Relaxed structures from a DFT study of Ni on Ce's site in CeO2 (Fm-3m)

They can include metastable forms and reference structures, such as a clean host or a free molecule. Learned potentials proposed many of the starting structures, and made any amorphous part.

A periodic cell (Ce38NiO78, atomic moments summing to 1.9 μB), relaxed in r2SCAN:
117
Lattice="-8.1565 5.4377 8.1565 -8.1565 -8.1565 5.4377 8.1565 5.4377 8.1565" pbc="T T T"
O -1.362 -1.342 1.352
Ce -2.718 -0.016 2.719
O 1.348 1.336 3.802
O -4.065 -4.078 4.065
O -4.078 -1.378 4.072
O -1.35 -1.355 4.073
O -4.083 1.335 4.075
O -1.37 1.363 4.122
Ce -5.373 -5.399 5.381
Ce -2.701 -2.72 5.433
Ce -5.443 -0.024 5.433
Ce -0.006 -0.02 5.427
Ce 2.726 2.697 5.411
O -7.14 -7.147 5.513
Ce -2.728 2.692 5.458
O 1.358 1.344 6.689
O -6.641 3.911 6.664
O -6.79 -4.262 6.803
O -4.063 -4.079 6.776
O -6.798 -1.469 6.79
O -4.082 -1.372 6.796
O -1.36 -1.368 6.783
O -6.813 1.26 6.803
O -4.087 1.345 6.791
O -1.363 1.341 6.815
O -4.013 4.076 6.812
O -1.337 4.068 6.798
O 1.375 4.059 6.793
O 4.078 4.058 6.773
Ce 0.003 2.715 8.139
Ce 2.718 5.42 8.146
Ce -8.257 -5.399 8.191
Ce -5.44 -2.755 8.157
Ce -8.155 -0.023 8.155
Ce -2.738 -0.017 8.153
Ce -5.468 2.718 8.159
Ce -2.717 5.426 8.151
O -9.538 -4.083 9.513
O -6.827 -4.096 9.53
O -4.099 -4.119 9.496
O -9.517 -1.37 9.515
O -6.793 -1.395 9.51
O -4.085 -1.391 9.506
O -1.365 -1.363 9.506
O -6.817 1.308 9.501
O -4.082 1.339 9.521
O -1.367 1.347 9.521
O -9.522 1.356 9.51
O 1.346 1.355 9.463
O -4.003 4.066 9.516
O -1.329 4.067 9.509
O 1.366 4.069 9.511
O 4.074 4.063 9.507
O -6.652 3.968 9.673
Ce -8.137 2.734 10.84
Ce 2.718 2.716 10.849
Ce -8.152 -2.725 10.885
Ce -2.71 -2.735 10.883
Ce -10.863 -0.007 10.858
Ce -5.441 -0.014 10.867
Ce -0.05 -0.005 10.862
Ce -2.706 2.697 10.869
Ce -5.385 5.302 10.902
Ce -0.007 5.429 10.881
O -12.228 -1.357 12.224
O -9.513 -1.368 12.231
O -6.805 -1.372 12.233
O -4.092 -1.38 12.232
O -1.393 -1.335 12.227
O -6.788 1.347 12.223
O -4.071 1.333 12.241
O 1.37 1.335 12.208
O -9.513 1.354 12.235
O -1.353 1.36 12.233
O -4.069 4.035 12.233
O -1.351 4.064 12.237
O 1.355 4.057 12.228
O -1.363 6.787 12.229
O 1.363 6.78 12.237
O -6.788 4.066 12.329
O -4.071 6.752 12.253
Ni -0.743 -2.644 13.619
Ce -8.165 0.001 13.584
Ce -2.73 -0.014 13.59
Ce -5.445 2.684 13.613
Ce 0.001 2.693 13.584
Ce -2.705 5.434 13.605
Ce 0.015 8.171 13.627
O -4.088 -1.379 14.944
O -6.805 1.342 14.932
O -1.359 4.074 14.946
O -12.393 -1.362 14.961
O -9.58 -1.368 14.953
O -6.825 -1.373 14.95
O -1.357 -1.333 15.012
O -9.514 1.348 14.96
O -4.088 1.343 14.964
O -1.374 1.381 14.954
O -6.803 4.064 15.021
O -4.083 4.068 14.952
O -4.086 6.785 14.954
O -1.366 6.798 14.955
O -1.347 9.539 14.968
Ce -10.885 -0.019 16.319
Ce -5.451 -0.031 16.309
Ce -8.16 2.705 16.327
Ce -2.738 2.724 16.31
Ce -5.438 5.421 16.32
Ce -2.702 8.158 16.305
O -6.808 1.354 17.616
O -9.535 1.35 17.676
O -4.09 1.324 17.681
O -4.072 4.052 17.655
O -4.088 6.775 17.673
O -6.794 4.077 17.775
Ce -5.419 2.623 19.03
O -6.803 4.023 20.444

A periodic cell (Ce38NiO78, charge +2), relaxed in r2SCAN:
117
Lattice="-8.1565 5.4377 8.1565 -8.1565 -8.1565 5.4377 8.1565 5.4377 8.1565" pbc="T T T"
O -1.292 -1.224 1.255
Ce -2.745 0.006 2.741
O 1.346 1.354 3.815
O -1.356 -1.341 4.031
O -4.05 -4.052 4.065
O -4.079 -1.36 4.066
O -4.083 1.339 4.073
O -1.381 1.387 4.076
Ce -5.322 -5.341 5.39
Ce -2.686 -2.7 5.429
Ce -5.442 -0.026 5.433
Ce -0.006 -0.005 5.425
Ce 2.722 2.705 5.407
Ce -2.729 2.708 5.455
O -6.616 3.871 6.617
O 1.358 1.352 6.681
O -6.798 -4.301 6.781
O -4.055 -4.06 6.771
O -6.802 -1.488 6.783
O -4.08 -1.357 6.792
O -1.356 -1.356 6.775
O -6.816 1.243 6.801
O -4.089 1.362 6.79
O -1.363 1.355 6.791
O -4.008 4.097 6.808
O -1.331 4.082 6.793
O 1.389 4.075 6.785
O 4.105 4.059 6.762
Ce -2.74 0.002 8.141
Ce 0.008 2.73 8.125
Ce -8.24 -5.373 8.214
Ce -5.442 -2.735 8.154
Ce -8.155 -0.011 8.154
Ce -5.456 2.721 8.155
O -9.534 -4.059 9.514
O -6.83 -4.08 9.517
O -4.102 -4.103 9.487
O -6.793 -1.377 9.504
O -4.088 -1.384 9.499
O -9.516 -1.334 9.51
O -1.374 -1.347 9.525
O -6.818 1.322 9.501
O -4.081 1.348 9.515
O -9.531 1.416 9.517
O -1.356 1.353 9.509
O 1.342 1.36 9.456
O -3.996 4.078 9.516
O -1.32 4.075 9.502
O 1.388 4.078 9.501
O 4.113 4.064 9.506
O -6.638 3.968 9.695
Ce -2.742 -2.722 10.847
Ce -0.035 0.025 10.831
Ce 2.72 2.726 10.84
Ce -8.153 -2.704 10.883
Ce -10.864 0.008 10.853
Ce -5.446 -0.001 10.864
Ce -8.107 2.737 10.853
Ce -2.704 2.707 10.859
Ce -5.373 5.308 10.927
Ce -0.005 5.427 10.871
O -9.536 -1.354 12.227
O -6.806 -1.359 12.232
O -4.08 -1.367 12.222
O -12.285 -1.326 12.207
O -4.071 1.346 12.243
O -1.35 1.333 12.217
O 1.385 1.294 12.183
O -9.499 1.368 12.24
O -6.786 1.365 12.213
O -4.064 4.045 12.237
O 1.353 4.039 12.222
O -1.35 4.053 12.232
O -1.347 6.785 12.223
O 1.366 6.783 12.236
O -1.365 -1.386 12.288
O -6.791 4.079 12.346
O -4.061 6.763 12.25
Ce -10.876 -2.723 13.584
Ce -5.439 -2.725 13.576
Ni -0.968 -2.648 13.591
O -15.496 -2.118 13.613
Ce -8.168 0.011 13.584
Ce -2.761 0.03 13.587
Ce -5.447 2.699 13.622
Ce -0.005 2.694 13.574
Ce -2.7 5.44 13.6
Ce 0.047 8.155 13.607
O -12.438 -1.352 14.949
O -6.82 -1.369 14.944
O -4.07 -1.364 14.945
O -1.305 -1.381 14.908
O -6.811 1.35 14.925
O -4.08 4.081 14.949
O -1.353 4.088 14.939
O -1.372 6.845 14.947
O -9.594 -1.359 14.951
O -9.514 1.359 14.978
O -4.093 1.356 14.961
O -1.382 1.372 14.957
O -6.806 4.073 15.047
O -4.086 6.794 14.959
O -1.297 9.644 15.036
Ce -10.876 -0.013 16.325
Ce -5.455 -0.025 16.3
Ce -8.167 2.707 16.325
Ce -2.735 2.742 16.308
Ce -5.434 5.427 16.316
Ce -2.724 8.14 16.296
O -6.811 1.361 17.595
O -4.073 4.053 17.649
O -9.544 1.348 17.712
O -4.09 1.328 17.676
O -4.09 6.782 17.666
O -6.799 4.087 17.83
Ce -5.41 2.614 19.006
O -6.861 3.915 20.625

A periodic cell (Ce38NiO78, charge +4, atomic moments summing to 3.7 μB), relaxed in r2SCAN:
117
Lattice="-8.1565 5.4377 8.1565 -8.1565 -8.1565 5.4377 8.1565 5.4377 8.1565" pbc="T T T"
Ni 0.001 0.008 0.761
O -1.331 -1.32 1.384
Ce -2.726 -0.001 2.734
O -4.074 -4.064 4.11
O -1.371 -1.358 4.092
O -4.096 -1.348 4.075
O -4.106 1.374 4.093
O -1.386 1.373 4.086
O 1.347 1.369 4.065
Ce -2.719 -2.707 5.443
Ce -5.44 -0.009 5.435
Ce -0.014 0.006 5.443
Ce -2.739 2.702 5.432
Ce 2.705 2.712 5.431
Ce -5.411 -5.364 5.527
O -6.788 -6.814 6.773
O -4.1 -4.076 6.807
O -6.809 -4.044 6.793
O -4.098 -1.354 6.788
O -1.367 -1.365 6.816
O -6.825 -1.291 6.791
O -4.082 1.351 6.829
O -1.372 1.366 6.778
O 1.347 1.363 6.777
O -6.797 1.516 6.781
O -4.324 4.071 6.785
O -1.452 4.089 6.788
O 1.364 4.089 6.786
O 4.185 4.069 6.769
Ce -2.739 0.002 8.123
Ce -0.02 2.753 8.112
Ce -8.168 -5.429 8.178
Ce -5.487 -2.686 8.154
Ce -8.178 0.022 8.164
Ce -2.769 5.437 8.165
Ce 2.729 5.433 8.153
Ce -5.412 2.657 8.255
O -9.527 -4.068 9.51
O -6.82 -4.063 9.514
O -4.11 -4.06 9.499
O -4.116 -1.364 9.507
O -9.525 -1.331 9.513
O -6.827 -1.339 9.515
O -1.402 -1.349 9.519
O -9.545 1.379 9.526
O -6.805 1.366 9.543
O -4.1 1.353 9.542
O -1.379 1.387 9.481
O 1.333 1.39 9.474
O -6.788 4.117 9.505
O -4.075 4.064 9.523
O -1.378 4.088 9.494
O 1.363 4.083 9.496
O 4.08 4.058 9.507
Ce -0.049 0.13 10.745
Ce -2.818 -2.722 10.756
Ce -0.014 5.387 10.824
Ce -8.183 -2.705 10.859
Ce -10.893 0.016 10.896
Ce -5.456 0.002 10.912
Ce -8.168 2.721 10.908
Ce -2.74 2.726 10.898
Ce 2.715 2.716 10.884
Ce -5.443 5.44 10.896
O -9.609 -1.36 12.234
O -6.796 -1.364 12.235
O -3.978 -1.356 12.213
O -1.191 -1.429 12.241
O -12.481 -1.35 12.223
O 1.361 1.197 12.204
O -1.382 1.313 12.21
O -9.524 1.356 12.24
O -1.373 4.041 12.233
O 1.347 3.997 12.228
O -4.092 4.079 12.243
O 1.33 6.733 12.201
O -4.088 6.806 12.248
O -1.373 6.752 12.202
O -6.812 1.355 12.275
O -4.099 1.359 12.273
O -6.81 4.078 12.257
O 0.11 -1.573 12.671
Ce -0.047 8.013 13.472
Ce -8.178 -0.006 13.609
Ce -5.459 2.718 13.616
Ce -0.016 2.716 13.581
Ce -2.754 5.424 13.599
Ce -2.753 0.027 13.654
O -9.533 -1.372 14.933
O -6.795 -1.368 14.934
O -1.375 1.36 14.941
O -1.365 4.09 14.946
O -1.387 6.835 14.936
O -4.085 -1.356 14.954
O -1.333 -1.386 14.974
O -12.229 -1.348 14.955
O -4.084 1.346 14.961
O -9.522 1.362 14.972
O -6.817 1.355 15.033
O -6.818 4.073 15.023
O -4.095 4.079 14.953
O -4.101 6.795 14.988
O -1.183 9.58 14.962
O 0.116 9.728 15.396
Ce -10.889 -0.014 16.294
Ce -5.451 -0.029 16.303
Ce -8.184 2.714 16.328
Ce -2.696 2.735 16.295
Ce -5.448 5.456 16.294
Ce -2.747 8.131 16.374
O -9.556 1.33 17.683
O -4.077 1.379 17.656
O -4.074 4.067 17.659
O -4.093 6.79 17.695
O -6.798 1.321 17.827
O -6.802 4.093 17.82
Ce -5.34 2.717 18.891

A periodic cell (Ce38NiO78, charge -1, atomic moments summing to 1 μB), relaxed in r2SCAN:
117
Lattice="-8.1565 5.4377 8.1565 -8.1565 -8.1565 5.4377 8.1565 5.4377 8.1565" pbc="T T T"
O -1.36 -1.252 1.257
Ce -2.742 0.018 2.759
O -1.369 -1.359 4.034
O -4.067 -4.07 4.066
O -4.081 -1.354 4.09
O 1.344 1.344 4.129
O -4.079 1.361 4.084
O -1.371 1.365 4.053
Ce -5.449 -5.476 5.439
Ce -2.716 -2.729 5.433
Ce 0 0 5.437
Ce -2.711 2.735 5.441
Ce 2.714 2.705 5.432
Ce -5.439 0.008 5.455
O -6.652 3.956 6.669
O -4.075 -4.081 6.797
O -6.815 -4.039 6.785
O -6.797 -1.36 6.797
O -4.075 -1.36 6.797
O -1.363 -1.359 6.797
O -6.815 1.32 6.807
O -4.075 1.362 6.798
O -1.357 1.36 6.791
O 1.359 1.357 6.821
O -4.009 4.092 6.803
O -1.317 4.073 6.795
O 1.383 4.079 6.795
O 4.087 4.065 6.791
O -6.653 -6.676 6.925
Ce -8.106 -5.471 8.124
Ce -5.44 -2.727 8.139
Ce -8.155 0.001 8.156
Ce -2.716 0.011 8.16
Ce 0.014 2.715 8.164
Ce -5.449 2.756 8.154
Ce -2.688 5.438 8.156
Ce 2.732 5.438 8.156
Ni 7.044 5.438 8.156
O -9.506 -4.063 9.518
O -6.785 -4.102 9.505
O -4.079 -4.08 9.509
O -6.794 -1.386 9.512
O -4.081 -1.365 9.505
O -9.513 -1.341 9.517
O -6.807 1.303 9.509
O 1.374 1.35 9.537
O -9.52 1.412 9.517
O -4.067 1.351 9.527
O -1.344 1.359 9.508
O -4.015 4.08 9.505
O -1.318 4.074 9.522
O 1.385 4.079 9.514
O 4.096 4.077 9.525
O -1.37 -1.36 9.558
O -6.667 3.944 9.641
Ce -2.743 -2.736 10.835
Ce -5.45 5.434 10.836
Ce -8.141 -2.727 10.868
Ce -10.867 0.003 10.886
Ce -5.434 -0.003 10.866
Ce 0.061 -0.02 10.898
Ce -8.096 2.739 10.852
Ce -2.71 2.716 10.864
Ce 2.723 2.722 10.884
Ce 0.015 5.446 10.882
O -12.172 -1.361 12.247
O -9.474 -1.355 12.227
O -6.771 -1.36 12.236
O -4.061 -1.358 12.225
O -1.363 1.307 12.231
O -9.501 1.36 12.243
O -6.782 1.369 12.212
O -4.076 1.362 12.243
O 1.35 1.416 12.242
O -4.073 4.073 12.23
O -1.357 4.06 12.234
O 1.363 4.105 12.236
O -4.074 6.803 12.236
O -1.349 6.783 12.231
O 1.372 6.82 12.246
O -1.361 -1.465 12.337
O -6.815 4.082 12.277
Ce -8.142 0.004 13.586
Ce -2.743 0.04 13.606
Ce -5.438 2.735 13.588
Ce 0.002 2.718 13.594
Ce -2.716 5.437 13.579
Ce 0.051 8.19 13.626
O -12.166 -1.373 14.946
O -1.337 -1.41 14.898
O -6.798 1.363 14.93
O -4.084 6.786 14.948
O -9.474 -1.354 14.956
O -6.773 -1.36 14.954
O -4.068 -1.347 14.961
O -1.377 1.339 14.957
O -9.514 1.359 14.958
O -4.084 1.371 14.958
O -6.797 4.078 14.952
O -4.076 4.078 14.953
O -1.36 4.079 14.953
O -1.376 6.819 14.951
O -1.337 9.568 15.007
Ce -10.867 -0.016 16.309
Ce -5.443 0.013 16.318
Ce -8.157 2.719 16.312
Ce -2.716 2.72 16.327
Ce -5.438 5.422 16.318
Ce -2.742 8.117 16.3
O -6.812 1.375 17.62
O -6.815 4.074 17.63
O -9.528 1.354 17.698
O -4.074 1.354 17.671
O -4.073 4.084 17.675
O -4.076 6.795 17.664
Ce -5.448 2.723 19.07
O -6.666 4.213 20.264

A periodic cell (Ce38NiO78, charge +1, atomic moments summing to 1 μB), relaxed in r2SCAN:
117
Lattice="-8.1565 5.4377 8.1565 -8.1565 -8.1565 5.4377 8.1565 5.4377 8.1565" pbc="T T T"
O -1.301 -1.247 1.282
Ce -2.734 -0.002 2.734
O 1.348 1.345 3.805
O -1.357 -1.353 4.042
O -4.065 -4.075 4.069
O -4.079 -1.37 4.072
O -4.081 1.336 4.075
O -1.375 1.377 4.087
Ce -5.375 -5.403 5.381
Ce -2.7 -2.719 5.434
Ce -5.442 -0.025 5.437
Ce -0.008 -0.014 5.425
Ce 2.726 2.7 5.409
O -7.197 -7.269 5.491
Ce -2.727 2.703 5.457
O -6.621 3.884 6.642
O 1.359 1.348 6.685
O -6.797 -4.276 6.797
O -4.066 -4.079 6.772
O -6.8 -1.476 6.789
O -4.08 -1.369 6.795
O -1.358 -1.364 6.78
O -6.815 1.251 6.804
O -4.085 1.35 6.792
O -1.361 1.346 6.799
O -4.005 4.083 6.813
O -1.327 4.073 6.796
O 1.391 4.068 6.791
O 4.104 4.057 6.768
Ce -2.735 -0.007 8.149
Ce 0.008 2.72 8.136
Ce -2.712 5.429 8.149
Ce 2.721 5.427 8.145
Ce -8.239 -5.388 8.195
Ce -5.44 -2.75 8.152
Ce -8.155 -0.016 8.157
Ce -5.456 2.717 8.159
O -9.53 -4.07 9.512
O -6.827 -4.095 9.524
O -4.099 -4.109 9.494
O -6.793 -1.392 9.508
O -4.085 -1.388 9.503
O -1.37 -1.357 9.526
O -9.515 -1.345 9.516
O -6.818 1.303 9.502
O -4.078 1.343 9.521
O -1.358 1.348 9.514
O -9.527 1.404 9.52
O 1.349 1.357 9.466
O -3.991 4.071 9.515
O -1.317 4.07 9.508
O 1.384 4.073 9.508
O 4.105 4.065 9.511
O -6.628 3.94 9.694
Ce -8.108 2.733 10.85
Ce -8.149 -2.715 10.886
Ce -2.728 -2.724 10.862
Ce -10.864 0.002 10.864
Ce -5.443 -0.01 10.865
Ce -0.031 0.003 10.856
Ce -2.701 2.702 10.864
Ce 2.72 2.719 10.851
Ce -5.379 5.305 10.904
Ce -0.004 5.428 10.879
O -9.515 -1.362 12.231
O -6.8 -1.366 12.235
O -4.084 -1.372 12.228
O -12.243 -1.348 12.222
O -4.071 1.34 12.245
O -1.355 1.342 12.226
O 1.373 1.325 12.202
O -9.505 1.358 12.245
O -6.786 1.358 12.218
O -4.068 4.042 12.233
O -1.35 4.056 12.237
O 1.354 4.053 12.228
O -1.352 6.783 12.228
O 1.367 6.787 12.24
O -1.374 -1.37 12.282
O -6.793 4.075 12.338
O -4.066 6.758 12.253
Ni -0.939 -2.642 13.605
Ce -8.163 0.006 13.588
Ce -2.751 0.015 13.591
Ce -5.446 2.695 13.618
Ce -0.001 2.695 13.58
Ce -2.701 5.439 13.601
Ce 0.045 8.165 13.618
O -4.079 -1.367 14.949
O -1.328 -1.375 14.94
O -6.808 1.348 14.932
O -1.356 4.086 14.945
O -12.404 -1.36 14.959
O -9.579 -1.363 14.954
O -6.818 -1.371 14.95
O -9.516 1.352 14.978
O -4.091 1.353 14.964
O -1.38 1.372 14.959
O -6.806 4.069 15.028
O -4.08 4.075 14.952
O -4.083 6.791 14.958
O -1.37 6.842 14.952
O -1.292 9.636 15.035
Ce -10.882 -0.017 16.322
Ce -5.453 -0.023 16.309
Ce -8.162 2.709 16.329
Ce -2.737 2.735 16.315
Ce -5.435 5.423 16.32
Ce -2.715 8.15 16.306
O -6.811 1.359 17.61
O -9.541 1.345 17.712
O -4.088 1.329 17.681
O -4.071 4.056 17.657
O -4.086 6.782 17.67
O -6.795 4.083 17.783
Ce -5.416 2.627 19.031
O -6.829 3.999 20.473

A periodic cell (Ce38NiO78, charge +3, atomic moments summing to 0.9 μB), relaxed in r2SCAN with forces of up to 0.12 eV/Å left:
117
Lattice="-8.1565 5.4377 8.1565 -8.1565 -8.1565 5.4377 8.1565 5.4377 8.1565" pbc="T T T"
Ce -2.72 0.045 2.734
O -1.365 -1.389 4.004
O -4.06 -4.056 4.064
O -4.08 -1.321 4.084
O -4.09 1.377 4.099
O -1.387 1.365 4.067
O 1.349 1.355 4.06
Ce -5.419 -5.408 5.432
Ce -2.723 -2.717 5.438
Ce -5.44 -0.005 5.433
Ce -0.003 -0.004 5.423
Ce -2.731 2.72 5.441
Ce 2.701 2.727 5.434
O -6.845 -6.75 6.767
O -4.08 -4.087 6.788
O -6.788 -4.03 6.798
O -4.071 -1.373 6.799
O -1.347 -1.371 6.789
O -6.793 -1.265 6.807
O -4.053 1.327 6.823
O -1.349 1.347 6.776
O 1.351 1.35 6.779
O -6.792 1.585 6.831
O -4.305 4.066 6.806
O -1.467 4.07 6.809
O 1.304 4.072 6.806
O 4.016 4.073 6.814
Ce -0.008 2.707 8.147
Ce -8.157 -5.387 8.187
Ce -5.426 -2.702 8.17
Ce -8.154 0.005 8.176
Ce -2.684 -0.043 8.161
Ce -5.319 2.574 8.211
Ce -2.751 5.433 8.162
Ce 2.736 5.431 8.169
O -8.096 4.535 8.605
O -6.92 4.128 9.333
O -9.239 4.122 9.376
O -9.513 -4.07 9.535
O -6.795 -4.066 9.524
O -4.072 -4.094 9.523
O -6.79 -1.352 9.531
O -4.062 -1.389 9.531
O -1.338 -1.379 9.547
O -9.501 -1.33 9.52
O -4.037 1.311 9.528
O -1.34 1.342 9.509
O -9.499 1.404 9.54
O 1.367 1.368 9.502
O -4.161 4.038 9.549
O -1.376 4.067 9.514
O 1.411 4.072 9.519
O 4.243 4.075 9.528
O -6.746 1.364 9.594
Ce 0.012 0.015 10.848
Ce -2.698 -2.774 10.893
Ce -8.165 -2.71 10.896
Ce -5.411 -0.052 10.914
Ce -10.86 0.01 10.867
Ce -2.707 2.707 10.896
Ce 2.75 2.717 10.867
Ce 0.003 5.405 10.865
Ce -5.431 5.482 10.902
Ce -8.134 2.595 10.989
O -12.236 -1.336 12.215
O -9.5 1.328 12.25
O -1.357 1.347 12.226
O 1.377 1.302 12.222
O -4.081 1.36 12.246
O -6.781 4.049 12.153
O 1.371 4.046 12.237
O -4.075 4.08 12.246
O -1.351 4.055 12.235
O -4.112 6.784 12.206
O -1.396 6.77 12.222
O 1.326 6.764 12.236
O -9.52 -1.38 12.251
O -6.776 -1.383 12.258
O -4.035 -1.37 12.256
O -1.273 -1.375 12.326
O -6.795 1.322 12.322
Ce -0.128 8.074 13.525
Ni 0 -1.645 13.626
Ce -8.163 -0.043 13.643
Ce -2.742 0.024 13.608
Ce -5.426 2.714 13.619
Ce 0.008 2.72 13.596
Ce -2.734 5.394 13.587
O -1.488 9.33 14.766
O -12.268 -1.373 14.941
O -1.309 -1.335 14.92
O -9.515 1.354 14.931
O -6.803 4.073 14.917
O -4.079 6.796 14.921
O -9.539 -1.386 14.952
O -6.791 -1.373 14.971
O -4.067 -1.35 14.999
O -4.087 1.358 14.962
O -1.359 1.359 14.962
O -1.344 4.044 14.959
O -4.078 4.071 14.955
O -1.363 6.697 14.957
O -6.798 1.349 15.078
Ce -2.727 8.117 16.224
Ce -10.893 0.001 16.291
Ce -8.157 2.709 16.326
Ce -2.699 2.725 16.305
Ce -5.442 5.456 16.288
Ce -5.443 -0.001 16.354
O -9.512 1.341 17.585
O -4.075 6.798 17.639
O -4.067 1.385 17.673
O -6.768 4.097 17.664
O -4.063 4.094 17.665
O -6.796 1.36 17.935
Ce -5.373 2.804 18.967
O -6.848 3.933 20.464

A periodic cell (Ce38NiO78, charge +6, atomic moments summing to 3.6 μB), relaxed in r2SCAN:
117
Lattice="-8.1565 5.4377 8.1565 -8.1565 -8.1565 5.4377 8.1565 5.4377 8.1565" pbc="T T T"
Ni 0.033 0.013 1.023
O -1.248 -1.254 1.36
Ce -2.728 0.001 2.769
O -4.047 -4.06 4.114
O -1.355 -1.359 4.089
O -4.074 -1.345 4.083
O -4.083 1.368 4.101
O -1.366 1.384 4.066
O 1.374 1.38 4.053
Ce -5.413 -0.022 5.443
Ce 0.009 0.01 5.447
Ce -2.709 2.708 5.434
Ce 2.725 2.713 5.432
Ce -5.367 -5.347 5.511
Ce -2.69 -2.708 5.461
O -9.406 -6.884 6.791
O -6.814 -6.844 6.755
O -6.782 -4.055 6.791
O -4.071 -4.076 6.807
O -4.072 -1.356 6.794
O -1.34 -1.365 6.838
O -6.804 -1.3 6.793
O -4.056 1.35 6.836
O -1.349 1.366 6.764
O 1.37 1.364 6.763
O -6.769 1.504 6.782
O -4.288 4.067 6.789
O -1.418 4.095 6.787
O 1.409 4.096 6.786
O 4.247 4.066 6.777
Ce -5.469 -2.681 8.149
Ce -2.712 0.002 8.126
Ce 0.008 2.766 8.091
Ce -8.138 -5.391 8.204
Ce -8.152 0.024 8.171
Ce -5.368 2.638 8.24
Ce -2.742 5.441 8.169
Ce 2.759 5.438 8.161
O -6.798 -4.053 9.517
O -4.093 -4.058 9.497
O -9.495 -4.05 9.514
O -4.098 -1.368 9.508
O -9.498 -1.312 9.517
O -6.804 -1.323 9.517
O -4.071 1.347 9.543
O -9.527 1.409 9.539
O -1.352 1.404 9.461
O 1.364 1.406 9.457
O -4.079 4.06 9.529
O -1.361 4.089 9.49
O 1.397 4.088 9.492
O 4.129 4.052 9.52
O -6.818 4.155 9.488
O -1.378 -1.344 9.574
O -6.776 1.385 9.551
Ce -2.833 -2.722 10.739
Ce -0.005 0.186 10.703
Ce 0.012 5.368 10.813
Ce -8.154 -2.688 10.87
Ce -10.861 0.015 10.906
Ce -5.438 0.006 10.911
Ce -8.139 2.696 10.942
Ce -2.723 2.73 10.893
Ce 2.744 2.72 10.888
Ce -5.4 5.444 10.918
O -9.576 -1.358 12.24
O -6.75 -1.36 12.241
O -12.439 -1.345 12.229
O -3.917 -1.346 12.22
O 1.388 1.198 12.199
O -1.37 1.283 12.201
O -1.352 4.018 12.231
O 1.37 3.982 12.229
O -4.073 4.087 12.244
O -1.349 6.724 12.191
O 1.362 6.71 12.19
O -1.031 -1.455 12.298
O -9.495 1.354 12.264
O -6.793 1.358 12.284
O -4.086 1.37 12.278
O -6.786 4.082 12.252
O -4.063 6.803 12.258
O 0.204 -1.566 12.707
Ce -0.003 7.947 13.434
Ce -8.149 -0.012 13.626
Ce -2.774 0.082 13.648
Ce -5.448 2.727 13.629
Ce 0.005 2.714 13.582
Ce -2.728 5.409 13.6
O -9.516 -1.371 14.935
O -6.759 -1.369 14.934
O -1.362 1.343 14.943
O -1.338 4.092 14.95
O -1.371 6.854 14.938
O -12.228 -1.343 14.965
O -4.035 -1.345 14.965
O -9.498 1.36 15.009
O -4.07 1.356 14.96
O -6.8 4.073 15.031
O -4.074 4.081 14.955
O -4.082 6.792 14.995
O -1.015 9.599 15.017
O -6.796 1.357 15.053
O 0.221 9.707 15.419
Ce -10.867 -0.018 16.301
Ce -5.426 -0.027 16.309
Ce -8.159 2.708 16.349
Ce -2.667 2.745 16.3
Ce -5.43 5.446 16.292
Ce -2.769 8.082 16.373
O -9.533 1.317 17.747
O -4.045 1.376 17.65
O -4.043 4.066 17.66
O -4.073 6.782 17.694
O -6.774 1.309 17.85
O -6.78 4.094 17.836
Ce -5.292 2.716 18.884
